Computed values

Compound; Space group; Case; Method; Calculated band gap [eV]; experiment
VOs2Al; Fm-3m; -; PBE; 0.00; -
MoReS2Te2; Pm; at 8 GPa; LDA; 0.00; -
CdMg3S2Se2; P3m1; -; PBEsol; 2.02; -
CdSeO4; Cmcm; -; HSE06@PBE; 3.54; -
TaNbC2; P4/mmm; -; WC+SOC; 0.00; -
C54 TiSi2; -; uniaxial strain ∥ [010]: +2.25%; PBEsol; 0.00; unstrained TiSi2 (Fddd): band gap 0 eV (a metal, no gap)
PtSe2; -; nanosheet; HSE06@PBE; 1.85; -
ordered InGa0.5Al0.5O3; R3; -; PBEsol; 2.11; -
HfGeSi4P8; I-4; -; PBEsol; 0.00; -
In6O; R-3m; -; r2SCAN; 0.00; -
K3Cu3As2; R-3m; +1.5% biaxial strain in the (0001) plane; HSEsol; 2.07; -
Al2CO; P-6m2; -; HSEsol; 2.76; -
gamma-InSe; R3m; at 4.5 GPa; HSE06@PBE; 1.19; InSe (layered bulk crystal, polytype not specified, R3m) at ambient pressure: band gap 1.35 eV (optical transmission)
PtNi3Ge4; Pm; +0.75% biaxial strain in the (100) plane; PBE; 0.00; -
BaCu2O2; I41/amd; -4.5% biaxial strain in the (100) plane; LDA+U; 1.30; -
α-AgF2; Pbca; -3% uniaxial strain along [100], other dimensions held; LAK; 0.00; unstrained AgF2 (alpha-AgF2, Pbca): band gap 2.2 eV (ceramic, spectroscopic ellipsometry)